Simulation summary

SG4 gives Ba3 S4 Zn1 [R-3c] a mean electron effective mass of 0.87 m_e.
DFT (PBEsol) gives Cu1 Sb3 Sn2 [Cc] (at 2 GPa) a volume of 30.1 Å³/atom.
MACE-MPA-0 (machine-learned potential) gives Mg3 Pb2 Pd4 [P-3m1] a lowest optical phonon at the zone centre (negative if imaginary) of 33.76 cm⁻¹.
WC gives LiAg2SbSe4 [P-42m] a formation energy of -0.15 eV/atom.
PET-MAD-S 1.6+D3(BJ) (machine-learned potential) gives Cl7 In1 Se1 [P1] (remark: without LO-TO splitting) a highest zone-center phonon frequency of 387 cm-1.
PET-MAD-S 1.6+D3(BJ) (machine-learned potential) predicts that C26H10F4S4 [P21/c] has a volume of 11.3 Å³/atom. In the lab, it shows a volume of 11.46 Å³/atom (113 K, diffraction).
PET-OMAD-S (machine-learned potential) predicts that Ir1 Sr2 [C2/m] has a lowest optical phonon at the zone centre (negative if imaginary) of 54.81 cm⁻¹.
r2SCAN+D3(BJ) predicts that Nb3 Se10 V1 [Pm] (+1% biaxial strain in the (001) plane) has a longest distance from Nb to its first shell of neighbours of 2.873 Å and a strain normal to the (001) plane of -1.305 %.
DFT (r2SCAN) predicts that full-Heusler LuNi2Sn (on the lattice of UNi2Sn) has a calculated band gap of 0.00 eV.
HSEsol predicts that Mg1 O2 Sc6 Zn1 [Fm-3m] (+1.6% biaxial strain in the (110) plane) has a calculated band gap of 0.00 eV.
hybrid DFT (HSE06) gives KUO3 [Pm-3m] a calculated band gap of 3.41 eV.
ωB97X gives Ba2Sr2SnGeS8 [Pm] a calculated band gap of 8.22 eV.